Calculated properties

R8 Si (R-3) / spline MEAM (force field) (remark: doubtful: this method may have relaxed the cell to another structure than the given one; without LO-TO splitting) / top zone-centre optical mode: 584 cm-1; vs experiment: Si (diamond cubic, Fd-3m): highest zone-centre phonon = 520.4 cm⁻¹ (Raman spectroscopy)
CrNbO₄ (I4₁md), using the VNbO₄ cell parameters / GGA-PBE / average distance from each atom to its closest neighbor: 1.947 Å / ⟨dNN⟩ (Cr site, 6-fold coordination): 2.005 Å
W6Mo (Fmmm), +1.5% uniaxial strain along [010], other dimensions held / EAM (force field) / strain energy Es: 5.528 meV/atom / σ (uniaxial, tension positive): 7.346 GPa
Ni4MgGe (P-6m2) / GGA-PBEsol / average DOS within approximately ±0.2 eV of the Fermi level: 0.629 states/eV per atom
NbSe2, sheet, +2.4% biaxial strain in its plane / GGA-PBE / workfunction: 5.65 eV
CdZrO₃ (R3c) / SevenNet-0+D3(BJ) (machine-learned potential) / formation energy: -2.47 eV/atom
Ca₆MnN₅ (P6₃/mcm), magnetic ordering: ferromagnetic / PBE+U / magnetic moment: 0.17 μB per atom
BiSb₃SeTe₅ (R3m), (0001) plane strained biaxially by -2% / MACE-MPA-0+D3(BJ) (machine-learned potential) / strain energy Es: 4.476 meV/atom / direction-averaged in-plane stress σip (positive for tension): -1.163 GPa
La2YLuO6 (Pm), -3.6% uniaxial strain along [010] / GGA-PBE / volume per atom: 15.0 Å^3/atom
SnIn₂Se₄ (I-4m2) / PET-MAD-S 1.6 (machine-learned potential) / formation energy: -0.50 eV/atom
Co₂Ge (Pnma) / GGA-PBEsol / average DOS within approximately ±0.4 eV of the Fermi level: 1.063 states/eV per atom / spin polarization near EF: -16.54 % / max. atomic spin moment ms: 0.505 Bohr magnetons
Na₃AgO₃ (P4₂/mnm) / GGA-PBEsol / formation energy: -1.05 eV/atom
cubic BaTiO₃ / PBE+U / calculated energy gap: 2.02 eV; vs experiment: band gap = 3.41 eV (thermal gap from high-temperature equilibrium conductivity (above 600 C), conductivity minimum vs PO2)
BaHg2P2 (I4/mmm) / PW91 / volume per atom: 24.3 Å^3/atom
Co₂Ir (I4/mmm), 5 GPa / PW91 / magnetic moment: 0.00 μB per atom
ScGe₂SbS₅, two-dimensional (2D) nanosheet, +1.5% in-plane biaxial strain / PBEsol+SOC (remark: doubtful) / ionization potential (IP): 6.50 eV
CrMnSb₂O₆ (R3) / PBE+U / magnetic moment: 0.70 μB per atom
Fe₂PtNi (P2/m), +1.5% biaxial strain parallel to (001), zero out-of-plane strain / GGA-PBE / magnetic moment: 1.63 μB per atom
Na₂CoSnO₄ (C2/m), (001) plane strained biaxially by -1% / r²SCAN / volume per atom: 11.2 Å^3/atom
ZrCl4 (P2/c), at 4 GPa / r2SCAN+D3(BJ) / calculated energy gap: 3.56 eV
CuIn2SnO6 (P-6m2) / BLYP / magnetic moment: 0.00 μB per atom
TlGaPAs (Pmm2), +2% uniaxial strain along [001] / PET-MAD-S 1.6 (machine-learned potential) / strain energy Es: 1.885 meV/atom / σ (uniaxial, tension positive): 1.230 GPa
Li4Co3NiO8 (R-3m) / WC / magnetic moment: 0.06 μB per atom
LaPrCF (R3m) / SevenNet-l3i5 (machine-learned potential) / formation energy: -1.49 eV/atom